DFT results

With DFT-r2SCAN, we obtain for Sr3TiFe2O9 (P4/mmm) (-1.6% uniaxial strain along [110]) a reflectivity R(λ = 589 nm) of 33.48 %, a refractive index n (λ = 589 nm) of 2.790, an absorption index k at 589 nm of 1.553, a refractive index n (λ = 193 nm) of 1.449 and an absorption index k at 193 nm of 0.765.
With DFT-HSE06, we obtain for TaNbWMo (P4222) (remark: doubtful: it includes the strain energy of another functional's geometry) a total energy with respect to the F-43m-ordered phase of -2.944 meV per atom.
With SevenNet-l3i5 (machine-learned potential), we obtain for ordered Na0.8Li0.2I (R-3m) a cell volume per atom of 33.2 Å³ per atom.
With DFT-HSE06, we obtain for Pb2AlTaO6 (P4/mmm) (P4/mmm order with 67% unlike pairs) a mass per unit volume of 9.820 g/cm^3 and a mean NN distance of 2.115 Å.
Calculations on RuGe (P6/mmm) with DFT-r2SCAN yield a computed E_gap of 0.00 eV. Experiment gives RuGe (B20 cubic, P213) a band gap of 0.15 eV (ceramic, electrical resistivity).
With r2SCAN-L, we obtain for Ti2Co (I4/mmm) ([110] axis strained uniaxially by -1.2%) an average DOS within approximately ±0.2 eV of the Fermi level of 0.788 states/eV per atom, an average band velocity magnitude at E_F of 3.293 10⁵ m/s, a spin polarisation near the Fermi level of -2.28 % and a largest atomic spin magnetic moment of 0.774 μ_B.
Calculations on ordered Mg1.5Cd0.5SnS3 (P4mm) with vdW-DF2 (remark: doubtful: it includes the strain energy of another functional's geometry) yield an E_form of -0.93 eV per atom.
With r2SCAN+D3(BJ), we obtain for C6H5FN2 (P-1) a cell volume per atom of 10.0 Å³ per atom.
With DFT-PBEsol, we obtain for Bi3SbO2S4 (Cm) (at 4.5 gigapascals) (remark: doubtful) a hole effective mass m_h* harmonically averaged over directions of 0.838 mₑ.
Calculations on Ba3Zn2Sn2Pb2 (Cm) with DFT-PBEsol yield a cell volume per atom of 32.4 Å³ per atom.
With DFT-PBEsol, we obtain for MnRu2In3 (P4/mmm) a second-order elastic constant C44 of 88.78 GPa, a ν_H of 0.309, a polycrystalline longitudinal sound velocity of 4.748 km s⁻¹, an isotropic aggregate V_S of 2.497 km s⁻¹ and a Debye temperature from elastic constants of 327.9 K.
Calculations on Cd2Mg4S5Se (P3m1) (+3% shear strain between [11-20] and [0001]) with PBE0 yield a computed smallest direct gap of 2.973 eV.
With SevenNet-l3i5 (machine-learned potential), we obtain for ordered Ba0.25Sr0.25Ca0.5S2 (P422) a second-order elastic constant C44 of 20.33 GPa, a ν_H of 0.281, a polycrystalline longitudinal sound velocity of 4.646 km s⁻¹, an isotropic aggregate V_S of 2.565 km s⁻¹ and a Debye temperature from elastic constants of 296.5 K.
With TASK, we obtain for Cd3Zn2Se3Te2 (Cm) (-2.25% uniaxial strain along [100], other dimensions held) a computed smallest direct gap of 1.842 eV.
Calculations on HfNi2Si2 (I4/mmm) ([110] axis strained uniaxially by -1%) with DFT-PBEsol yield a cell volume per atom of 13.2 Å³ per atom.
Calculations on rosiaite (lead metaantimonate) with DFT-PBEsol yield an E_form of -1.52 eV per atom.
Calculations on SbNO (I2_12_12_1) with MS2 yield a hole effective mass m_h* harmonically averaged over directions of 4.163 mₑ.
Calculations on PCl2 (P-1) with vdW-DF-C09 yield a hole effective mass m_h* harmonically averaged over directions of 1.137 mₑ, a G_VRH of 9.14 GPa, an isotropic Young's modulus in the Voigt–Reuss–Hill (VRH) scheme of 22.71 GPa and a ν_H of 0.243.
With PET-OMat-S (machine-learned potential), we obtain for Nb2RhCu3Al2 (P3m1) (remark: without LO-TO splitting) a highest optical phonon frequency at Γ of 345 cm⁻¹.
With DFT-PBEsol, we obtain for AgSnBi2Te4 (P2/m) (at 8 GPa) an average DOS within approximately ±0.2 eV of the Fermi level of 0.376 states/eV per atom.
With PET-MAD-S 1.6 (machine-learned potential), we obtain for potassium hexafluoropalladate(IV) (Fm-3m) a K_0 of 24 GPa.
With DFT-PBEsol, we obtain for RuFe3Al4 (P4/mmm) (remark: without LO-TO splitting) a highest optical phonon frequency at Γ of 350 cm⁻¹.
Calculations on C6H4Br2O2S (Pc) with DD-r2SCANH yield a computed E_gap of 5.58 eV.
With DFT-r2SCAN, we obtain for Co3Ni2GeSi4 (Amm2) an average DOS within approximately ±0.2 eV of the Fermi level of 0.586 states/eV per atom.